DFT results

DFT (r2SCAN) run on Cu2Sc3Zn in P4/mmm, #123, uniaxially strained by +0.5% along [110] finished: mean atomic volume = 17.5 Å³/atom
PET-OMat-S (machine-learned potential) run on Mg2NaRbSb2 in P4mm, #99 finished: mean atomic volume = 33.1 Å³/atom
r2SCAN-L run on PtNiCuAl3 in P4mm finished: mean atomic volume = 13.1 Å³/atom
PET-MAD-S 1.6+D3(BJ) (machine-learned potential) run on hexagonal La2O3 in P-3m1, -0.75% uniaxial strain along [1-100] finished: mean atomic volume = 16.1 Å³/atom; vs experimental value: unstrained La2O3 (Ia-3): volume = 18.62 Å³/atom (diffraction)
revTPSS run on InN4ScY2 in Pmm2, #25, uniaxially strained by -3.6% along [001] finished: mean atomic volume = 13.1 Å³/atom
DFT (PBEsol) run on BiHf2NaO6 in R3, #146 finished: mean atomic volume = 13.3 Å³/atom
DFT (LDA) run on BaGe2PdSi in I4mm, #107 finished: mean atomic volume = 20.0 Å³/atom
hybrid DFT (HSE06) run on PbRh10Sn in C2/m, #12 finished: mean atomic volume = 14.6 Å³/atom